CsMgBr3 (cesium magnesium bromide) (No. 194) was studied in GGA-PBEsol, where its lowest zone-centre optic mode frequency (negative when imaginary) equals 29.65 cm⁻¹.
Mn2AlIn3 intermetallic (No. 69) was studied in r2SCAN meta-GGA, where its magnetization M equals 1.0 μ_B/atom.
Within r2SCAN meta-GGA, GaAl2N3 (I-4m2) (at 6 GPa) is found to have a lowest zone-centre optic mode frequency (negative when imaginary) of 218.2 cm⁻¹, a κl,avg (300 K) of 153.0 W/(m·K), a κL (⊥ c, 300 K) of 183.0 W/(m·K) and a directionally averaged lattice thermal conductivity at 300 K without isotope scattering of 161.6 W/(m·K).
Within r2SCAN meta-GGA, TaNbWRu3 intermetallic (No. 6) is found to have a λep of 0.253 and a 300 K electron mean free path of 13.63 nm.
Ag2GaSSe3Tl (No. 1) was studied in PET-OMAD-S (machine-learned potential), where its lowest zone-centre optic mode frequency (negative when imaginary) equals 29.09 cm⁻¹.
Within TM, FeB-type MnB (Pnma) (+2% biaxial strain in the (100) plane, other dimensions held) is found to have a mean density of states in a window of roughly ±0.2 eV centred on EF of 0.358 states/eV per atom, a spin polarisation of the electronic states near the Fermi level of 20.44 % and a highest spin moment of any atom of 2.085 μ_B.
Within GGA-PBEsol, O8PVY2 (No. 119) is found to have a lowest zone-centre optic mode frequency (negative when imaginary) of 93.96 cm⁻¹, a ⟨ε∞⟩ of 3.837, a κl,avg (300 K) of 8.377 W/(m·K), a κL (⊥ c, 300 K) of 7.237 W/(m·K), a c-axis phonon thermal conductivity κph at T = 300 K of 10.66 W/(m·K) and a directionally averaged lattice thermal conductivity at 300 K without isotope scattering of 8.385 W/(m·K).
ZrNb2ReS8 (zirconium niobium rhenium sulfide) (No. 156) (biaxial ε∥ = +0.8%, (0001) plane) was studied in rVV10, where its spin polarisation of the electronic states near the Fermi level equals -8.08 %, its highest spin moment of any atom equals 0.342 μ_B, its strain energy equals 1.746 meV atom⁻¹ and its half-trace of the in-plane stress tensor (compression negative) equals 1.716 GPa.
Ta5Co intermetallic (No. 10) was studied in r2SCAN meta-GGA, where its magnetization M equals 0.1 μ_B/atom.
As measured, AgIn2 (I4/mcm) has a volume of 22.17 Å³/atom (diffraction). AgIn2 intermetallic (No. 225) was studied in DFT-LDA, where its mean atomic volume equals 22 Å³ per atom.
Y4AuZn (P4/mmm) was studied in WC, where its lowest zone-centre optic mode frequency (negative when imaginary) equals 56.74 cm⁻¹.
Within PET-OMat-S (machine-learned potential), Cs2AuCl (Fm-3m) is found to have a polycrystalline longitudinal sound velocity of 1.954 km s⁻¹, a polycrystalline transverse sound velocity of 1.082 km s⁻¹ and a θD from the mean sound velocity of 104.9 K.